Experiment gives CsPbBr3 (Pm-3m) a volume of 40.45 Å³/atom (diffraction). cubic CsPbBr3 (Pm-3m) was studied in PBEsol, where its atomic volume equals 41 Å³ per atom.
Within PBEsol, a (100) slab of orthorhombic CuAl₅ (Cmmm) (7.9 Å slab) is found to have a work function Φ of 4.4 eV.
Within HSE06, the (110) surface of rock-salt LiCl (Fm-3m) (5.4 Å film) is found to have an ionization energy of 7.2 eV.
Within PBE, a sheet of Bi2SbAs3Se2Te7 (remark: doubtful) is found to have a CBM depth below vacuum of 4.5 eV.
Substitutional N on the O site (N_O) (next to 1 Si and 1 Ti) in trigonal TiSiO₄ (titanium orthosilicate) (P321) (12.5% N-doped) was studied in PBEsol+U, where its computed widest band gap in the vicinity of the Fermi level equals 2.962 eV and its computed energy separation between the highest filled and lowest empty states equals 0.000 eV.
The (110) surface of cubic BAs (F-43m) (15.3 Å film) was studied in r2SCAN+D3(BJ), where its CBM depth below vacuum equals 4.7 eV.
CsCd4P3 (R-3m) was studied in r2SCAN+D3(BJ)-ATM, where its E_form equals -0.3 eV/atom.
A (001) slab of monoclinic HfTiO₄ (hafnium titanate) (P2₁) (10.1 Å slab) was studied in MS2, where its ionization energy equals 4.6 eV.
A (100) film of InBi (about 12 Å thick) was studied in PBEsol (remark: doubtful), where its electronic density of states near the Fermi level (within about 0.2 eV) equals 0.486 states/eV per atom.
Within PBEsol, a (100) slab of orthorhombic YAlSi (Cmcm) (6.0 Å slab) is found to have a nearest-neighbor distance averaged over all atoms of 2.693 Å, a height difference between the highest and lowest nuclei in the film of 4.125 Å and a shortest interatomic distance of 2.605 Å.
Sb substituting for Se in β-AuSe (C2/m) (1 in 18) was studied in PBE+D3(BJ), where its b equals 3.780 Å and its mean dopant–neighbour distance over the 3 closest atoms equals 2.682 Å.
Within PBEsol, a (010) slab of orthorhombic Ti₃CN₂ (Immm) (6.3 Å slab) is found to have a nearest-neighbor distance averaged over all atoms of 2.058 Å, a height difference between the highest and lowest nuclei in the film of 4.351 Å and a shortest interatomic distance of 2.000 Å.
In experiments on Ti5C2N3 (alloy, Fm-3m), the Young's modulus is 459 GPa (298 K, sound velocity) and the Poisson's ratio is 0.212 (298 K, sound velocity). In experiments on TiC0.40N0.60 (rocksalt (B1), Fm-3m), the shear modulus is 200 GPa (ceramic, 300 K, surface Brillouin scattering). monoclinic Ti₅C₂N₃ (C2/m) was studied in PET-OMAD-S (machine-learned potential), where its Hill shear modulus equals 178.0 GPa, its modulus of elasticity (Hill average) equals 435.6 GPa and its isotropic Poisson ratio (VRH) equals 0.224.
Within PBE+D3(BJ), substitutional Bi on the Mo site (Bi_Mo) (site 1 of 3) in orthorhombic Mo₃ReSe₈ (Pmm2) (1 out of 6) is found to have an electronic density of states near the Fermi level (within about 0.4 eV) of 0.503 states/eV per atom.
Measurements on undoped GeO2 (hexagonal, quartz type, P3121) find a band gap of 6.6 eV. Substitutional N on the O site (N_O) in quartz-type germanium dioxide (1 out of 18) was studied in r2SCAN+D3(BJ) (remark: doubtful), where its computed widest band gap in the vicinity of the Fermi level equals 2.067 eV.
cubic Cd₄S₃O (Pm-3m) was studied in MACE-MPA-0 (machine-learned potential), where its Hill shear modulus equals 31.63 GPa, its modulus of elasticity (Hill average) equals 84.22 GPa, its highest zone-center phonon frequency of the computed cell equals 270.1 cm-1, its isotropic Poisson ratio (VRH) equals 0.332, its longitudinal sound speed in the polycrystalline material equals 4.521 km/s and its transverse elastic wave velocity in the polycrystal equals 2.270 km/s.
Within PET-OMat-S (machine-learned potential), FeCoPtNi (R3m) is found to have an atomic volume of 13 Å³ per atom.
Within r2SCAN, Al2Cl5F (I4/mmm) is found to have a calculated density of 2.329 g cm⁻³, a nearest-neighbor distance averaged over all atoms of 2.144 Å, an a of 6.602 Å, a length of lattice vector c of 8.185 Å, an average bond length from F to its 2 closest atoms of 1.845 Å and an average bond length from Cl to its 2 closest atoms of 2.324 Å.
orthorhombic TiVMn₂B₂ (Fmm2) was studied in LDA, where its electronic density of states near the Fermi level (within about 0.4 eV) equals 0.856 states/eV per atom, its spin polarization near EF equals 4.38 % and its max. atomic spin moment ms equals 0.432 μ_B.
A (100) slab of monoclinic NiCu₅ (C2/m) (18.4 Å slab) was studied in PBE, where its work function Φ equals 4.8 eV.
Within HSE06, a free-standing 2D crystal of SnSe (tin selenide) is found to have a computed energy band gap of 1.2 eV.
Within LDA, the neutral S vacancy (V_S) (site 3 of 3) in a sheet of Sn₃SiS₈ (24 atoms per supercell) (remark: doubtful) is found to have a CBM depth below vacuum of 5.6 eV.
Within PBEsol, substitutional B on the Si site (B_Si) (site 2 of 2) in rhombohedral SnSiGe₂ (R3m) (1 out of 8) is found to have a ΔE_sub of 1.1 eV.
A sheet of alpha-PbO (P4/nmm) (4 layers) was studied in LAK, where its ionization energy equals 4.2 eV.